compound; space group; case; theory; mean atomic volume [Å³/atom]; experiment
LiTeO3F; C2/m, no. 12; -; r²SCAN+D4; 14; -
Bi2O2S; P-3m1; -; DFT (r2SCAN); 19; -
SrPbF6; Fm-3m; -; DFT (r2SCAN); 22; SrPbF6 (P42/mmc): volume 15.20 Å³/atom (diffraction)
In2Al2As3Bi; R3m; -; MS1; 28; -
BeGaAlSe4; I-4, no. 82; -; DFT (PBEsol); 22; -
ordered Ba0.75Ca0.25Se; Cmmm, no. 65; -; DFT (PBEsol); 33; -
calcite-type magnesium carbonate; -; uniaxial [1-100] strain of -1.5%; DFT (PBEsol); 9; unstrained MgCO3 (R-3c): volume 9.32 Å³/atom (diffraction)
SrLaAg2Pb2; P-3m1; -; PET-MAD-S 1.6 (machine-learned potential); 29; -
SrZn2GaSn; Imm2; -; PET-MAD-S 1.6 (machine-learned potential); 22; -
ordered Pb2PI0.5Br0.5; P2/m, no. 10; -; PET-MAD-S 1.6 (machine-learned potential); 31; -
CdAl2GeN4; I-42m, no. 121; -; DFT (r2SCAN); 12; -
CsKTe; F-43m; -; DFT (r2SCAN); 54; -
Na2GeBr2Cl2; Cmmm, no. 65; -; AM05; 28; -
AgHg2InSe4; I-42m, no. 121; -; hybrid DFT (HSE06); 29; -
YInSe3; Pnma, no. 62; -; DFT-LDA; 24; -
AuSn2Sb; C2/m, no. 12; -; DFT (r2SCAN); 26; -